DFT results

Q: What does PBEsol give for Pd3Tl2Se2 (space group R-3m)?
A: The volume is 20 A^3/atom.

Q: What does PBEsol give for GaAlSSe2 (space group Cc)?
A: The volume is 24 A^3/atom.

Task: estimate the HISS result for Ba3Sr2CaPd3Ag3 (space group C2).
Answer: volume 32 A^3/atom

Q: What does TM give for yttrium hafnium antimonide (YHfSb) (space group P4/nmm)?
A: The volume is 24 A^3/atom.

Task: estimate the PBEsol result for magnesium cadmium sulfide (MgCdS2) (space group Cm).
Answer: volume 24 A^3/atom

Q: What does MACE-MPA-0 (machine-learned potential) give for MnAg8Cu2 (space group C2/m)?
A: The volume is 17 A^3/atom.

Q: What does MACE-MPA-0 (machine-learned potential) give for potassium lithium antimonide (KLi2Sb) (space group Pmmn)?
A: The volume is 28 A^3/atom.

Task: estimate the rVV10 result for aluminum gallium selenide (Al5GaSe6) (space group Cm) (remark: doubtful: it relaxed to a cell whose proportions differ from the given one's by over 8%).
Answer: volume 26 A^3/atom

Task: estimate the PBEsol result for Au2GeBi2 (space group P-1).
Answer: volume 23 A^3/atom

Q: What does mBEEF give for CoIn4 intermetallic (space group Pm-3m)?
A: The volume is 24 A^3/atom.

Task: estimate the MACE-MPA-0 (machine-learned potential) result for Ba2ZnNSb (space group P21/m).
Answer: volume 29 A^3/atom

Task: estimate the PBEsol result for Ba3SiS2O3 (space group R3m).
Answer: volume 23 A^3/atom

Task: estimate the PBEsol result for tin platinum telluride (SnPtTe4) (space group P2/m).
Answer: volume 27 A^3/atom

Task: estimate the PET-OMAD-S (machine-learned potential) result for Pb4TeSe3 (space group C2/m).
Answer: volume 30 A^3/atom

Task: estimate the SevenNet-l3i5 (machine-learned potential) result for MgPbSSe (space group C2/m).
Answer: volume 24 A^3/atom

Q: What does r2SCAN give for Ca4Zn4AsP3H4 (space group Cm)?
A: The volume is 17 A^3/atom.

Task: estimate the r2SCAN result for Sn2Si3GeSe12 (space group P1).
Answer: volume 28 A^3/atom

Q: What does vdW-DF2 give for titanium zirconium tantalum selenide (TiZr2TaSe8) (space group P2/m)?
A: The volume is 27 A^3/atom.

Q: What does r2SCAN give for scandium titanium arsenide (ScTiAs2) (space group C2/m)?
A: The volume is 19 A^3/atom.

Q: What does PBEsol give for CuMoO4 (space group C2/c)?
A: The volume is 12 A^3/atom.
Experiment gives CuMoO4 (P-1) a volume of 11.13 Å³/atom (diffraction).

Q: What does r2SCAN+SOC give for Ta3Al (space group Cmcm)?
A: The volume is 17 A^3/atom.

Task: estimate the r2SCAN result for La2CuAl6Si4 (space group R-3m).
Answer: volume 20 A^3/atom

Task: estimate the HSE06 result for cesium rubidium cadmium phosphide (CsRbCd2P2) (space group C2/m).
Answer: volume 32 A^3/atom

Task: estimate the PET-OMat-S (machine-learned potential) result for hafnium nickel germanide (Hf4NiGe4) (space group C2/m).
Answer: volume 17 A^3/atom

Task: estimate the LDA result for Ti8Si2CN3 (space group Cm).
Answer: volume 12 A^3/atom

Task: estimate the HSE06 result for AlGa5PAs2Sb3 (space group Cm).
Answer: volume 25 A^3/atom

Task: estimate the HSE06 result for TaNbCr2Mo8 (space group C2/m).
Answer: volume 15 A^3/atom

Q: What does HSE06 give for strontium tin oxide (SrSn2O3) (space group Cmcm)?
A: The volume is 19 A^3/atom.

Q: What does PBEsol give for Nb2Mn3Al intermetallic (space group P6_3/mmc)?
A: The volume is 13 A^3/atom.

Task: estimate the HSE06 result for BaS6 (space group C2/c).
Answer: volume 30 A^3/atom

Q: What does PBEsol give for tantalum niobium cobalt silicide (TaNb3Co2Si4) (space group C2) (remark: doubtful: it relaxed to a cell whose proportions differ from the given one's by over 8%)?
A: The volume is 14 A^3/atom.

Task: estimate the r2SCAN+rVV10 result for Sc3Ni2Ga intermetallic (space group P4/mmm).
Answer: volume 16 A^3/atom